Task: estimate the PBEsol result for kalsilite (KAlSiO₄) [P6₃, hexagonal] (-3% isotropic strain within the (112̄0) plane).
Answer: volume per atom 14 A^3/atom
Experiment gives unstrained KAlSiO4 (P63) a volume of 14.35 Å³/atom (diffraction).